Calculations on α-strontium aluminate (on the r2SCAN structure) with DD-r2SCANH with spin-orbit coupling yield a computed band gap of 8.01 eV. In the lab, it shows a band gap of 6.5 eV.
With AM05, we obtain for orthorhombic Be₄Si₂O₇(OH)₂ in Cmc2₁ an elastic constant C33 of 215 GPa, an elastic constant C44 of 85.7 GPa and an elastic constant C66 of 60.4 GPa.
With r2SCAN+rVV10, we obtain for hexagonal iron germanide in P6/mmm a lattice constant a of 4.967 Å and a lattice constant c of 4.071 Å. As measured, it has a = 4.983, c = 4.049 Å (B35 (CoSn-type) kagome, above CDW transition, single crystal, 150 K, synchrotron single-crystal XRD).
Calculations on c-silicon with PBE+D3 yield an elastic constant C33 of 156 GPa, an elastic constant C44 of 76.2 GPa and an elastic constant C66 of 76.2 GPa. Experiment gives it a C33 of 165.7 GPa (single crystal, literature standard; sample axes, axes 1 and 2 not cube axes) and a C44 of 80 GPa (cubic).